Within LDA, a two-dimensional (2D) nanosheet of Sn2VSe6 is found to have a work function Φ of 5.80 eV.
As measured, GaAl2N3 (alloy, P63mc) has a band gap of 4.87 eV (film, optical transmittance and reflectance). GaAl2N3 (Cmc21) was studied in HSE06@PBE, where its calculated E_gap equals 4.69 eV.
HfSSe (P3m1) was studied in LDA, where its V/N equals 21.9 Å^3/atom.
Within PBE, germanium (Ge) (P63/mmc) (remark: doubtful) is found to have a Fermi velocity averaged over the Fermi surface of 12.00 10⁵ m/s.
Within PET-MAD-S 1.6 (machine-learned potential), WTiCGe (R3m) (remark: without LO-TO splitting) is found to have a highest optical phonon frequency at Γ of 646 cm⁻¹.
CoCu2Al6 (I4/mmm) (P = 3 GPa) was studied in MS2, where its density of states N(E) averaged over approximately E_F ± 0.2 eV equals 0.409 states/eV per atom.
europium digermanide (EuGe2) (P6/mmm) was studied in PBE, where its net magnetization equals 2.35 μB/atom.
Experiment gives ZnS (F-43m) a band gap of 3.85 eV (zincblende, 19 K, measured value quoted from literature). Within PBE, cubic zinc(II) sulfide is found to have a calculated lowest direct band-gap energy E_dir of 2.012 eV.
GeSiN2O (Cc) (+0.5% biaxial strain in the (001) plane) was studied in PBEsol, where its maximum distance from O to its first-shell neighbors equals 1.771 Å and its (001) out-of-plane strain equals -0.155 %.
TaNbMoP3 (R3) was studied in PBEsol, where its E_f equals -0.95 eV atom⁻¹.
Experimentally, CrSe2 (1H (trigonal prismatic) monolayer, P63/mmc) has a band gap of 0.75 eV (monolayer, film, nanostructure, scanning tunneling spectroscopy). Within HSEsol, 1T-chromium diselenide (+3% strain applied along the [11-20] axis) is found to have a calculated E_gap of 0.00 eV.
Fe7PtPd6 (P4/mmm) (biaxial ε_∥ = +0.75%, (001) plane) was studied in SevenNet-l3i5 (machine-learned potential), where its strain energy per atom equals 0.638 meV atom⁻¹ and its half-trace of the in-plane stress tensor (compression negative) equals 0.972 GPa.